DFT results

- orthorhombic WHBr2 (space group Cmcm): r²SCAN+U+rVV10 cell volume per atom 23.5 Å^3/atom
- tetragonal SrPbMnO4 (space group P4/mbm): r²SCAN+rVV10 cell volume per atom 12.9 Å^3/atom
- triclinic Cs3Fe5O10 (space group P1): r²SCAN+U cell volume per atom 20.1 Å^3/atom
- monoclinic LiVSiO5 (space group P21/m): r²SCAN+U cell volume per atom 11.2 Å^3/atom
- tetragonal Ba2AgBSe4 (space group I-42m): PBE cell volume per atom 26.3 Å^3/atom
- orthorhombic BeB2C2 (space group Pmmn): r²SCAN+rVV10 cell volume per atom 7.7 Å^3/atom
- AgTa(BO3)2 (space group R-3): HSE06 cell volume per atom 11.6 Å^3/atom
- hexagonal Ti6PdSb2 (space group P-62m): PBEsol cell volume per atom 17.6 Å^3/atom
- monoclinic cupric ferrite (space group Cm): r²SCAN cell volume per atom 10.5 Å^3/atom
- Tm4SiC2 (space group Cmcm): r²SCAN cell volume per atom 19.1 Å^3/atom
- trigonal Ta4NbGe3B (space group P-31m), no spin: PBE cell volume per atom 15.4 Å^3/atom
- monoclinic Mn2O3(OH) (space group Pm): r²SCAN+U cell volume per atom 9.0 Å^3/atom
- FeRu (space group P63/mmc): PBE cell volume per atom 12.8 Å^3/atom
- Ni6Ga2B (space group Fm-3m): PBE cell volume per atom 11.1 Å^3/atom
- K2NbBr4F2 (space group C2/m): r²SCAN+rVV10 cell volume per atom 26.8 Å^3/atom
- hexagonal KAuTe (space group P-6m2): r²SCAN cell volume per atom 31.6 Å^3/atom [observed: KAuTe (P63/mmc): volume 30.36 Å³/atom (diffraction)]